Calculated properties

crystal, symmetry, case, method, remark, result, experiment
Sn4Ge2Se3Te3, P3m1, -, r2SCAN, -, length of lattice vector a 4.255 Å; lattice parameter c 22.10 Å, -
CuPt-ordered In0.5Ga0.5P (11-20) surface, R3m, t_film = 4.1 Å, PW91, -, electron affinity (EA) 3.47 eV, -
hexagonal InGaSSe, P63mc, -, r2SCAN, doubtful: it includes the strain energy of another functional's geometry, ΔHf -0.69 eV/atom, -
monoclinic AlTaO4 (100) surface, C2/m, t_film = 5.8 Å, MACE-MPA-0+D3(BJ) (machine-learned potential), -, surface energy 0.86 J m⁻², -
Ta3VSe8, C2/m, "sheet, 1 layer", PBE+D3(BJ), -, WF 4.80 eV, -
cubic ordered Sn0.125Ge0.875, P-43m, -, PBE, -, longitudinal sound velocity vl (polycrystalline) 4.532 km/s; aggregate shear-wave velocity VS 2.729 km/s; elastic Debye temperature θD 305.6 K, -
B1 TiC, -, "C_i^{0}, 32-atom host supercell", LDA, -, density of states within about 0.4 eV of the Fermi energy 0.190 states/eV per atom, -
orthorhombic Cd3Se2S (010) surface, Cmc21, t_film = 7.4 Å, r2SCAN, -, electron affinity (EA) 4.21 eV, -
tetragonal Ti2ReB2, P4/mbm, "Pb_Re, 1 of 6 replaced", MACE-MPA-0 (machine-learned potential), -, energy of substitution 3.08 eV, -
NaTaO3, R3c, "(11-20) surface, 11.0 Å film", LDA, doubtful: it includes the strain energy of another functional's geometry, surface energy 1.38 J m⁻², -
Bi4Sb2Se6Te3, -, sheet, PBE+D3, -, electron affinity (EA) 4.83 eV, -
rocksalt AgBr (001) surface, -, t_film = 5.8 Å, r2SCAN, -, ionization energy 6.01 eV, AgBr (Fm-3m): ionisation energy 6 eV (p-type)
cubic SrTiO3, Pm-3m, -, rSCAN, -, calculated widest band gap in the vicinity of the Fermi level 2.286 eV; calculated energy separation between the highest filled and lowest empty states 2.286 eV, "band gap 3.26 eV (an indirect gap, at a low temperature, by optical absorption, on a single crystal)"
orthorhombic ordered Sn0.5Si0.5O2, Cmmm, "N_O (3-fold site), 1 of 16 replaced", PBE, -, total spin moment ms of the cell 1 μB, -
rutile SnO2, P42/mnm, "(100) surface, 11.9 Å film", LDA, -, electron affinity (EA) 6.86 eV, SnO2 (P42/mnm): electron affinity 4.3 eV
monoclinic Hf2GeSiO8, C2/m, -, LDA, -, ΔHf -3.07 eV/atom, -